Calculated properties

## CoPd4In3 (P2/m), +0.8% biaxial strain in the (001) plane
HSE12 results
net magnetization: 0.00 Bohr magnetons per atom

## α-uranium trioxide (P-3m1)
SevenNet-0 (machine-learned potential) results
atomic volume: 13.0 Å³ per atom
experiment: UO3 (Pm-3m): volume 18.06 Å³/atom (diffraction)

## Os6BSi2 (P-62m), on the lattice of Fe6BSi2
r2SCAN results
average nearest-neighbor distance: 2.252 Å
mean distance between the Os site and its first-shell neighbors: 2.521 Å

## CsCl-type cadmium oxide
r2SCAN+D3(BJ) results
calculated E_g: 0.00 eV
experiment: CdO (Fm-3m): band gap 0.8 eV

## rhombohedral Bi2CuFeO6 (R3)
LMBJ results
remark: not the ground state
net magnetization: 0.30 Bohr magnetons per atom

## tetragonal hafnium germanate (I-4m2), on the lattice of TiGeO4
HSE06 results
average nearest-neighbor distance: 1.850 Å
avg. NN distance at the Hf site (6 neighbors): 1.998 Å

## tetragonal Co2FeGe (P4/mmm)
PBEsol results
calculated E_g: 0.00 eV

## monoclinic B2SbAs (Cm), Cm order with 56% unlike pairs
PBEsol results
energy measured from that of the Cm ordering with an unlike-pair fraction of 44%: -10.12 meV atom⁻¹